DFT results

anti-K2NiF4-type Ba4As2O by evGW0 from r2SCAN => E_g^dir (evGW₀) 1.72 eV
Ca3GeN3 (space group R-3) by evGW0 from r2SCAN => E_g^dir (evGW₀) 1.98 eV
chalcopyrite CdSiP2 by evGW0 from r2SCAN => E_g^dir (evGW₀) 2.24 eV; vs measured: smallest direct gap 2.75 eV (chalcopyrite, 300 K, A, B, C transitions unresolved, electroreflectance)
LiBaP7 (space group R3m) by evGW0 from PBE => E_g^dir (evGW₀) 2.69 eV
zircon-type TaBO4 by evGW0 from PBE => E_g^dir (evGW₀) 5.78 eV
Ca3Ga2N4 (space group C2/c) by evGW0 from r2SCAN => E_g^dir (evGW₀) 3.59 eV
anti-CdCl2-type Cs2O by evGW0 from r2SCAN => E_g^dir (evGW₀) 2.64 eV; vs measured: smallest direct gap 2.2 eV (powder, 4.2 K, optical absorption)
Rb3K5O4 (space group P-43m) by evGW0 from PBE => E_g^dir (evGW₀) 3.49 eV
Rb2LiAlF6 (space group R-3m) by evGW0 from PBE => E_g^dir (evGW₀) 12.75 eV
zircon (ZrSiO4) by evGW0 from r2SCAN => E_g^dir (evGW₀) 7.95 eV
LiH2PO4 (space group Pna2_1) by evGW0 from r2SCAN => E_g^dir (evGW₀) 10.18 eV
BaSc2Se4 (space group Cmcm) by evGW0 from r2SCAN => E_g^dir (evGW₀) 2.56 eV
Cs2SnI2Cl2 (space group Fmm2) by evGW0 from PBE => E_g^dir (evGW₀) 2.73 eV; vs measured: Cs2SnI2Cl2 (I4/mmm): optical gap 2.62 eV
RbK2As7 (space group P-1) by evGW0 from r2SCAN => E_g^dir (evGW₀) 2.60 eV
CsPF6 (space group R-3m) by evGW0 from PBE => E_g^dir (evGW₀) 13.41 eV
Y(OH)F2·H2O (space group Pnma) by evGW0 from r2SCAN => E_g^dir (evGW₀) 10.20 eV